PET-MAD-S 1.6 (machine-learned potential) predicts that ScInN2 (P3m1) has a GH of 121.2 GPa, an E_VRH of 301.7 GPa, an elastic modulus C11 of 387.2 GPa, an elastic modulus C12 of 111.0 GPa, an elastic modulus C13 of 95.98 GPa and an elastic modulus C33 of 387.4 GPa.
PET-OMat-S (machine-learned potential) gives L12 AuAg3 (Pm-3m, No. 221) a GH of 23.43 GPa, an E_VRH of 65.04 GPa, an elastic modulus C11 of 113.6 GPa, an elastic modulus C12 of 88.06 GPa, an elastic modulus C44 of 35.17 GPa and a νH of 0.388.
PET-OMat-S (machine-learned potential) gives PtCuAl intermetallic (Imma, No. 74) a GH of 52.14 GPa, an E_VRH of 140.5 GPa, a νH of 0.347, a longitudinal sound speed in the polycrystalline material of 4.583 km/s, a transverse acoustic velocity vT in polycrystalline form of 2.216 km/s and a θD^el of 301.4 K.
Stillinger-Weber (force field) gives ordered HgSe0.25Te0.75 (P3m1, No. 156) a GH of 15.24 GPa, an E_VRH of 41.03 GPa, an elastic modulus C11 of 66.00 GPa, an elastic modulus C12 of 35.37 GPa, an elastic modulus C13 of 31.88 GPa and an elastic modulus C33 of 68.96 GPa.
GGA-PBEsol gives CeO2 (I41/amd) a GH of 19.50 GPa, an E_VRH of 55.70 GPa and a total energy relative to the CaF₂-type structure of 226.8 meV per atom. As measured, CeO2 (cubic fluorite, Fm-3m) has a shear modulus of 82.7 GPa (ceramic, ultrasonic shear sound speed and XRD density). As measured, CeO2 (fluorite, Fm-3m) has a Young's modulus of 249 GPa (polycrystal, 298 K).
MACE-MPA-0 (machine-learned potential) predicts that BaMnPBi (I4/mmm) (remark: not the ground state) has a GH of 25.09 GPa, an E_VRH of 59.69 GPa, an elastic modulus C11 of 66.52 GPa, an elastic modulus C12 of 10.55 GPa, an elastic modulus C13 of 16.04 GPa and an elastic modulus C33 of 70.88 GPa.
PET-OMat-S (machine-learned potential) predicts that ReMoO6 (rhenium molybdenum oxide) (P4/mmm, No. 123) has a GH of 137.5 GPa, an E_VRH of 339.4 GPa, an elastic modulus C11 of 365.3 GPa, an elastic modulus C12 of 220.7 GPa, an elastic modulus C13 of 44.96 GPa and an elastic modulus C33 of 562.0 GPa.
MACE-MPA-0+D3(BJ) (machine-learned potential) gives Sn3S4Se2 (P3m1, No. 156) a GH of 21.14 GPa, an E_VRH of 52.82 GPa, an elastic modulus C11 of 118.0 GPa, an elastic modulus C12 of 40.08 GPa, an elastic modulus C13 of 8.27 GPa and an elastic modulus C33 of 34.84 GPa.
MACE-MPA-0 (machine-learned potential) predicts that TaSiC2 (P3m1) has a GH of 53.83 GPa, an E_VRH of 146.0 GPa, an elastic modulus C11 of 256.1 GPa, an elastic modulus C12 of 102.8 GPa, an elastic modulus C13 of 142.4 GPa and an elastic modulus C33 of 238.3 GPa.
r2SCAN meta-GGA gives wurtzite CdTe (P6_3mc, No. 186) a GH of 13.69 GPa, an E_VRH of 36.91 GPa, an elastic modulus C11 of 59.86 GPa, an elastic modulus C12 of 33.37 GPa and an elastic modulus C13 of 27.10 GPa. When CdTe (F-43m) is measured, the shear modulus is 14.2 GPa. When CdTe (zincblende, F-43m) is measured, the Young's modulus is 37 GPa.
PET-MAD-S 1.6+D3(BJ) (machine-learned potential) gives ordered Cd0.25Zn0.75S (P3m1, No. 156) a GH of 25.94 GPa, an E_VRH of 69.52 GPa, an elastic modulus C11 of 107.2 GPa, an elastic modulus C12 of 55.28 GPa, an elastic modulus C13 of 47.66 GPa and an elastic modulus C33 of 139.6 GPa.
PET-MAD-S 1.6 (machine-learned potential) predicts that ordered Sn0.25Si0.75C (Cm, No. 8) has a GH of 150.5 GPa, an E_VRH of 360.6 GPa, a νH of 0.198, a Vickers hardness predicted by an empirical model of 22.72 GPa, a longitudinal sound speed in the polycrystalline material of 9.487 km/s and a transverse acoustic velocity vT in polycrystalline form of 5.820 km/s.